{"compound": "CaO8Zn7", "space_group": "P3m1", "method": "r²SCAN", "ε(0)": 9.0}
{"compound": "Cu2HgS3SeSi", "space_group": "Cm", "method": "r2SCANh", "ε(0)": 12.4}
{"compound": "Zn2Sn2SbP3", "space_group": "C2", "method": "r²SCAN", "ε(0)": 14.6}
{"compound": "GdMo2O8Tl", "space_group": "Pbcn", "method": "r2SCAN+U, with HSE06's ε∞", "ε(0)": 12.1}
{"compound": "Li2S2Zn", "space_group": "P3m1", "method": "r2SCAN+rVV10", "ε(0)": 11.7}
{"compound": "defect chalcopyrite cadmium indium telluride", "method": "r2SCAN+rVV10", "ε(0)": 11.5}
{"compound": "K4MnO4", "space_group": "P-1", "method": "r2SCAN, with HSE06's ε∞", "ε(0)": 7.8}
{"compound": "MgTa2O6 (magnesium tantalate)", "space_group": "Pnma", "method": "HSE06", "ε(0)": 53.9, "lab value": "MgTa2O6 (P42/mnm): static permittivity = 28 (ceramic, 298 K)"}
{"compound": "Mn5O13Sr5", "space_group": "P4/m", "method": "r2SCAN+U, with PBEsol+U's ε∞", "ε(0)": 22.6}
{"compound": "InNb3O9", "space_group": "P21", "method": "r²SCAN", "ε(0)": 48.7}
{"compound": "Ag2HgS3SeSi", "space_group": "Pc", "method": "r2SCANh", "ε(0)": 11.8}
{"compound": "AlO6Ta2", "space_group": "P2_1/c", "method": "r2SCANh", "ε(0)": 23.1}
{"compound": "Hg2P4SiSn", "space_group": "I-4", "method": "r2SCANh", "ε(0)": 16.3}
{"compound": "Ga2GeS", "space_group": "I-42d", "method": "r2SCAN+rVV10", "ε(0)": 15.0}
{"compound": "Co2CuO5Si", "space_group": "C2/m", "method": "r2SCAN+U, with HSE06's ε∞", "ε(0)": 7.9}
{"compound": "delafossite copper indium oxide", "space_group": "R-3m", "method": "HSE06", "ε(0)": 7.7}
{"compound": "CuGeO3 (copper germanate)", "space_group": "P2_1/c", "method": "r2SCAN+U, with HSE06's ε∞", "ε(0)": 11.1}
{"compound": "GaInO3 II", "method": "B3LYP", "ε(0)": 12.4}
{"compound": "InNaSe2", "space_group": "R-3m", "method": "r2SCAN+rVV10", "ε(0)": 15.3}
{"compound": "CaMnO2", "space_group": "R-3m", "method": "r2SCAN, with HSE06's ε∞", "ε(0)": 21.0}
{"compound": "Ca4Bi2O", "space_group": "I4/mmm", "method": "r2SCAN+rVV10", "ε(0)": 26.0}
{"compound": "Nb2O6Ta", "space_group": "P2_1/c", "method": "HSE06", "ε(0)": 23.7}
{"compound": "GdScO3 (gadolinium scandate)", "space_group": "Pnma", "method": "r2SCAN, with HSE06's ε∞", "ε(0)": 25.8, "lab value": "static permittivity = 23.8 (capacitance at room temperature)"}
{"compound": "HgZn3Te4", "space_group": "Pmn21", "method": "r2SCAN+rVV10", "ε(0)": 11.9}
{"compound": "Al2MoO6", "space_group": "P4_2/mnm", "method": "HSE06", "ε(0)": 28.2}
{"compound": "Cd2MnO6Sn", "space_group": "R3", "method": "r2SCAN, with HSE06's ε∞", "ε(0)": 13.8}
{"compound": "O5PSb", "space_group": "C2/c", "method": "HSE06", "ε(0)": 7.0}
{"compound": "CuAlTe2 (copper aluminum ditelluride)", "space_group": "I-42d", "method": "r2SCAN+rVV10", "ε(0)": 10.1}
{"compound": "Ge2SeTe", "space_group": "Pm", "method": "HSEsol", "ε(0)": 51.8}
{"compound": "Mn5V4O12", "space_group": "C2/c", "method": "r2SCAN+U, with HSE06's ε∞", "ε(0)": 12.0}
{"compound": "F6Li2Pd", "space_group": "P4_2/mnm", "method": "r2SCAN0", "ε(0)": 6.0}
{"compound": "Ba6Li2O39Ti16", "space_group": "C2/m", "method": "r2SCANh", "ε(0)": 40.3}